Computed values

compound  space group  system  theory  atomic volume [A^3/atom]  measured
sodium orthovanadate  P4̄3m, no. 215  -  DFT-r2SCAN  14.6  -
BaSc₂Te₄  Cccm, no. 66  -  DFT-r2SCAN  39.7  -
W3Ru  Immm  -  DFT-HSE06  15.3  -
Y2Ge2O7  C2/m  -1% biaxial strain in the (001) plane  DFT-r2SCAN  14.0  unstrained Y2Ge2O7 (P43212): volume = 13.01 Å³/atom (295 K, diffraction)
AlB₂P₃  P3m1, no. 156  -  PET-MAD-S 1.6 (machine-learned potential)  14.3  -
TaPtS₃Se  P3m1, no. 156  -  HSE06+D3(BJ)  18.5  -
TiTaNbC3  P4mm  -  DFT-r2SCAN  10.9  -
K3NbSeTe3  R3m  -  DFT-PBEsol  36.1  -
TaNb2Al  P4/mmm  -  DFT-HSE06  17.3  -
RbNaMg2As2  P4mm  -  SG4  26.4  -
Ni₄LiSb  C2/m, no. 12  -  MACE-MPA-0 (machine-learned potential)  12.4  -
V₃Cu  Cmmm, no. 65  -  DFT-HSE06  12.8  -
SrCaI4  P2/m  -2% biaxial strain in the (100) plane  HSE06+D3  43.7  -
BaSrPCl  R3m, no. 160  -  PET-OMat-S (machine-learned potential)  33.4  -
H₅NBr₂  Imm2, no. 44  pressurized to 4 GPa  DFT (LDA)  12.6  -
SrBi₂O₄  C2/m, no. 12  +1% uniaxial strain parallel to [001]  r2SCAN+rVV10  17.9  -
Hf₃Si₂  P4/mbm, no. 127  -1% isotropic strain within the (110) plane  DFT-r2SCAN  17.7  -
SiGeN₂O  P1, no. 1  -0.75% isotropic strain within the (001) plane  PET-OMat-S (machine-learned potential)  12.4  -
R-Nb2O5  C2/m  -2% uniaxial strain along [010]  MACE-MPA-0+D3(BJ) (machine-learned potential)  14.4  unstrained Nb2O5 (C2/m): volume = 14.64 Å³/atom (diffraction)
Co5Al4Sn  P4/mmm  -  DFT-r2SCAN  12.0  -
Mg₃Sc₂Os  P4/mmm, no. 123  -  LAK  21.2  -
BaCaSnBi  Pmmm, no. 47  -  PET-OMAD-S (machine-learned potential)  32.5  -
RbTaF₃  Pm3̄m, no. 221  -2.25% isotropic strain within the (001) plane  PET-OMAD-S (machine-learned potential)  15.0  -
GeSi3  P-4m2  at 2 GPa  DFT (LDA)  19.9  -
Ca₄Au₂AsP  P2/m, no. 10  -  PET-OMat-S (machine-learned potential)  27.9  -
strontium lutetium oxide  Fd3̄m, no. 227  -  DFT-PBEsol  15.6  -
TaRuGe  P6̄m2, no. 187  -  DFT-r2SCAN  15.3  -
sulvanite Cu₃NbTe₄  P4̄3m, no. 215  -  r2SCAN+SOC  26.5  -
Ni₂AuSn  Fm3̄m, no. 225  -  DFT-PBEsol  14.2  -
In₂AlGaB₂N₆  P1, no. 1  -  DFT (LDA)  10.8  -
ordered Mg₀.₇₅Hg₀.₂₅O  Imm2, no. 44  -  DFT-r2SCAN  12.5  -
Nb₅Ga  P2/m, no. 10  -  r2SCAN+D3(BJ)  17.2  -